Computed values

- beta-GaS: r²SCAN+rVV10 shifted to the HSE06 gap no(589 nm) 2.63, real part of the refractive index for E ∥ c at 589 nm 2.60; vs experiment: refractive index 2.79 (beta, hexagonal layered, single crystal, at 570 nm, in the basal plane, 300 K, optical transmission and reflection), refractive index 2.715 (at 633 nm)
- CsHg2Br5 (P2_1/m): r²SCAN+rVV10 shifted to the HSE06 gap nb(589 nm) 1.94, refractive index at 589 nm normal to the ab plane 2.05, a-axis refractive index at 589 nm 2.27
- KGaBiH (P3m1): r²SCAN+rVV10 shifted to the HSE06 gap no(589 nm) 3.50, real part of the refractive index for E ∥ c at 589 nm 2.67
- FeSbO2At (P2_1/m): r²SCAN+rVV10 shifted to the HSE06 gap nb(589 nm) 2.24, refractive index at 589 nm in a direction 37° from the a axis 2.50, refractive index n for 589 nm light polarised at 47° to the c axis 3.09
- AuBrF6 (P2_1): r²SCAN+rVV10 shifted to the HSE06 gap refractive index at 589 nm in a direction 35° from the a axis 1.60, refractive index n for 589 nm light polarised at 44° to the c axis 1.80, nb(589 nm) 1.94
- Cs2PdI2Br4 (I4/mmm): r²SCAN+rVV10 shifted to the HSE06 gap no(589 nm) 2.49, real part of the refractive index for E ∥ c at 589 nm 1.93
- Cs4NaHf3H2F19 (P2_1/m): r²SCAN shifted to the HSE06 gap refractive index at 589 nm in a direction 18° from the a axis 1.48, nb(589 nm) 1.49, refractive index n for 589 nm light polarised at 38° to the c axis 1.49
- C6H16CdN2O11 (C2/c): r²SCAN+rVV10 shifted to the HSE06 gap refractive index n for 589 nm light polarised at 33° to the c axis 1.58, refractive index at 589 nm in a direction 28° from the a axis 1.63, nb(589 nm) 1.63
- Cs2PtCl3F (Amm2): r²SCAN+rVV10 shifted to the HSE06 gap a-axis refractive index at 589 nm 1.65, nb(589 nm) 1.79, real part of the refractive index for E ∥ c at 589 nm 1.73
- Rb2Er2PaS6 (C2/m): r²SCAN+rVV10 shifted to the HSE06 gap refractive index at 589 nm normal to the ab plane 2.07, nb(589 nm) 2.53, a-axis refractive index at 589 nm 2.54
- ScSeCl (Pmmn): r²SCAN+rVV10 shifted to the HSE06 gap a-axis refractive index at 589 nm 2.55, nb(589 nm) 2.83, real part of the refractive index for E ∥ c at 589 nm 2.32
- AgC4N3 (Ima2): r²SCAN+rVV10 shifted to the HSE06 gap a-axis refractive index at 589 nm 2.10, nb(589 nm) 1.70, real part of the refractive index for E ∥ c at 589 nm 1.98
- C14H11ClN2OS (P-1): r²SCAN+rVV10 shifted to the HSE06 gap refractive index at 589 nm in a direction 38° from the a axis 1.72, n (λ = 589 nm, E at 44° to b) 1.95, refractive index n for 589 nm light polarised at 32° to the c axis 2.05
- K3YSc2S6 (C2/m): r²SCAN shifted to the HSE06 gap refractive index at 589 nm normal to the ab plane 2.22, nb(589 nm) 2.38, a-axis refractive index at 589 nm 2.38
- CsAuBr2Cl (I4/mmm): r²SCAN+rVV10 shifted to the HSE06 gap no(589 nm) 1.19, real part of the refractive index for E ∥ c at 589 nm 2.11
- NaSc2PaO6 (R3): r²SCAN shifted to the HSE06 gap no(589 nm) 2.02, real part of the refractive index for E ∥ c at 589 nm 1.98
- C32H36N8O2Tl2 (P-1): r²SCAN+rVV10 shifted to the HSE06 gap refractive index at 589 nm in a direction 21° from the a axis 1.73, n (λ = 589 nm, E at 30° to b) 1.79, refractive index n for 589 nm light polarised at 42° to the c axis 1.94
- Bi2CuTaO6 (P2_1/c): r²SCAN shifted to the HSE06 gap refractive index at 589 nm in a direction 27° from the a axis 2.49, nb(589 nm) 2.50, refractive index n for 589 nm light polarised at 55° to the c axis 2.60
- CaYCuSe3 (P2_1/m): r²SCAN shifted to the HSE06 gap refractive index at 589 nm in a direction 29° from the a axis 2.72, nb(589 nm) 2.82, refractive index n for 589 nm light polarised at 41° to the c axis 2.83
- CaAlTaO5 (C2/c): r²SCAN shifted to the HSE06 gap nb(589 nm) 1.90, n(589 nm) for E ⊥ bc 1.91, real part of the refractive index for E ∥ c at 589 nm 1.91
- LiCa2Mn2Si5O14(OH) (P-1): r²SCAN+U shifted to the HSE06 gap refractive index at 589 nm in a direction 17° from the a axis 1.67, refractive index n for 589 nm light polarised at 35° to the c axis 1.67, n (λ = 589 nm, E at 55° to b) 1.69
- Cs2BeTiS4 (Fddd): r²SCAN+rVV10 shifted to the HSE06 gap a-axis refractive index at 589 nm 2.27, nb(589 nm) 2.06, real part of the refractive index for E ∥ c at 589 nm 2.05
- C16H16BrNO2 (P-1): r²SCAN+rVV10 shifted to the HSE06 gap refractive index n for 589 nm light polarised at 31° to the c axis 1.66, refractive index at 589 nm in a direction 22° from the a axis 1.83, n (λ = 589 nm, E at 29° to b) 1.91
- Li2GeWO6 (R3): r²SCAN shifted to the HSE06 gap no(589 nm) 2.15, real part of the refractive index for E ∥ c at 589 nm 1.95